Sn4Y5 (Cmce) was studied in r²SCAN, where its crystallographic density Dx equals 5.92 g/cm³, its energy above the convex hull of competing phases equals -12 meV/atom, its cohesive energy Ec equals 4.63 eV atom⁻¹ and its DOS at the Fermi level equals 0.39 per eV per atom.
BeCd4Te5 (I-4) (temperature: 300) was studied in HSE, where its lattice thermal conductivity along the most conductive direction at 300 K from the Boltzmann transport equation with HSE06 equals 4.46 W/(m K), its HSE06-BTE average κ_lat at 300 K with no isotope scattering equals 4.35 W/(m K), its 4ph share of the total scattering rate of heat-carrying phonons at 300 K (HSE06 phonon BTE) equals 15.6 %, its HSE06 BTE mean free path Λ50 at 50% thermal conductivity accumulation at 300 K equals 179.5 nm, its lattice contribution to the a-axis thermal conductivity at 300 K (HSE06 + BTE) equals 4.46 W/(m K) and its κph,b (300 K, HSE06 BTE) equals 4.46 W/(m K).
Ti3MgN4 (Pm-3m) was studied in r²SCAN, where its Allen-Dynes logarithmic average frequency ωln calculated with the r2SCAN functional equals 38.7 meV, its r2SCAN London penetration depth λL in the clean limit equals 43 nm, its r2SCAN superconducting coherence length in the clean limit equals 208 nm, its r2SCAN superconducting gap anisotropy on the Fermi surface equals 115 % and its λ⟨ω²⟩ (r2SCAN) equals 1069 meV².
Within HSE, SnLa2Te (I41/amd) is found to have a net magnetization of 0.00 μB/atom.
tetragonal double perovskite GaSr2SbO6 was studied in r²SCAN+rVV10, where its ΔHf equals -2.55 eV atom⁻¹.
Within r²SCAN+rVV10, Ag3RbTe2 (P-1) is found to have a crystallographic density Dx of 6.55 g/cm³ and a cohesive energy Ec of 3.01 eV atom⁻¹.
Pb2AsI (R-3m) was studied in HSE, where its calculated band-gap energy equals 0.00 eV.
Within r²SCAN+U, starovaite (V3Cu5KO13) is found to have a calculated EP at the smallest direct gap of 0.00 eV, a calculated blueshift of the optical absorption onset from the electronic band gap of 0.17 eV, a birefringence Δn at 589 nm of 0.092 and a RI at 589 nm of 2.63.
Within r²SCAN, PuFeAl (C2/m) is found to have a shear modulus of elasticity of 46 GPa and a modulus of elasticity in tension of 116 GPa.
Within derived from AMSET without the carriers' screening of phonons (r²SCAN's bands fitted to HSE06's, with spin-orbit coupling), and from the phonons' Boltzmann equation (r²SCAN+rVV10), Cd2HgSe3 (Cc) is found to have a maximum p-type thermoelectric figure of merit at 300 K (calculated κL) of 0.195.
The (110) surface of rock-salt BaTe (Fm-3m) was studied in r²SCAN, where its surface formation energy equals 0.45 J/m2.
Within r²SCAN, Ir2LaGe2 (P4/nmm) is found to have a calculated band-gap energy of 0.00 eV. In experiments on it, the band gap is 0 eV (a metal, no gap).
The (100) face of CdNa6I8 (Fm-3m) was studied in r²SCAN, where its surface formation energy equals 0.13 J/m2.
In3Ca4Ge4 (C2/m) was studied in r²SCAN+rVV10, where its net magnetization equals 0.00 μB/atom.
Within r²SCAN, Ba2SiTe4 (P21) is found to have a net magnetization of 0.00 μB/atom.
Mo2O3 (R-3c) was studied in r²SCAN+U, where its frequency of the softest optical mode at the Brillouin-zone center equals 180 cm-1.